DFT results

When wurtzite gallium arsenide (space group P6$_3$mc) is calculated with GFN1-xTB (tight binding), the B$_0$ is 54 GPa. In experiments on GaAs (F-43m), the bulk modulus is 75.4 GPa (single crystal, 298 K, from single-crystal elastic constants).

We ran PBE+SOC on Ga$_2$InN$_2$As (space group P3m1) (-2% biaxial strain parallel to (11-20)) and found that its density of states N(E) averaged over approximately E$_F$ ± 0.2 eV is 0.102 states/eV per atom.

When HgLiP (space group F-43m) (+3% biaxial strain parallel to (111)) is calculated with PET-MAD-S 1.6+D3(BJ) (machine-learned potential), the strain energy is 12.52 meV per atom and the average of the two in-plane principal stresses (tension taken as positive) is 3.408 GPa.

When Si2SeCTe5 (space group P3m1) is calculated with rev-vdW-DF2 (remark: doubtful: the result may have an error that comes from the set-up or the analysis), the mean radius of the first coordination shell around the silicon site is 2.852 angstrom.

We ran DFT-PBEsol on titanium dioxide(B) (space group C2/m) (+2.4% biaxial strain parallel to (010)) and found that its calculated lowest direct band-gap energy E$_{dir}$ is 2.934 eV. In experiments on unstrained TiO2 (anatase, I41/amd), the smallest direct gap is 3.98 eV (experiment quoted from earlier work).

When rock-salt lanthanum monosulfide (at 1.5 GPa) is calculated with rSCAN, the density of states N(E) averaged over approximately E$_F$ ± 0.2 eV is 0.456 states/eV per atom and the average Fermi velocity is 8.735 10⁵ m/s.

When ZnBe$_3$O$_3$Se (space group Pm) is calculated with AM05, the E$_{form}$ is -1.74 eV/atom.

When ZnMnO$_2$ (space group P-6m2) is calculated with DFT (LDA) (remark: not the ground state), the E$_{form}$ is -1.32 eV/atom.